DFT results

PBEsol gives a 2D sheet of Mo$_{3}$Nb$_{2}$VS$_{12}$ (+1.5% biaxial strain in its plane) a calculated band gap of 0.0 eV.
Experiment gives unstrained Li2ZnSnSe4 (monoclinic, Pc) a band gap of 2.0 eV. PBEsol gives Li2ZnSnSe4 (space group I-4) (-1% biaxial strain in the (001) plane) a calculated band gap of 1.4 eV.
r2SCAN+rVV10 predicts that trigonal Hf$_{2}$SnSe$_{4}$Te$_{2}$ (space group P3m1) has a calculated band gap of 0.0 eV.
RPBE predicts that hexagonal Eu$_{4}$Ag$_{3}$InAs$_{4}$ (space group P$\bar{6}$m2) (at 1 GPa) has a calculated band gap of 0.0 eV.
PBE predicts that a 2D sheet of SnSb$_{2}$S$_{2}$Te$_{2}$ (+1% biaxial strain in its plane) has a calculated band gap of 0.4 eV.
Experimentally, CuRhO2 (R-3m) has a band gap of 1.9 eV (3-layer polytype, powder, absorption edge in diffuse reflectance). vdW-DF-cx gives delafossite CuRhO$_{2}$ a calculated band gap of 0.7 eV.
PW91 predicts that a 2D sheet of Pt$_{3}$S$_{3}$Te$_{2}$Se has a calculated band gap of 1.1 eV.
GFN1-xTB (tight binding) gives rhombohedral ordered Ge$_{2.5}$Si$_{1.5}$C (space group R3m) (+1.5% biaxial strain in the (0001) plane) a calculated band gap of 0.0 eV.
Measurements on unstrained SrCl2 (Fm-3m) find a band gap of 7.5 eV (Cl K and L2). PBE gives fluorite SrCl$_{2}$ (on the lattice of BaCl2) a calculated band gap of 4.7 eV.
GW (G0W0@PBE) predicts that cubic perovskite CsCdF3 (space group Pm-3m) has a calculated band gap of 6.1 eV.
SCAN gives FeCl3 (space group Pm-3m) (at 2 GPa) a calculated band gap of 1.1 eV.
PBEsol gives orthorhombic Au$_{4}$PbSiP$_{2}$Bi$_{2}$ (space group Amm2) (on the lattice of Au4PbSiP2Sb2) a calculated band gap of 0.0 eV.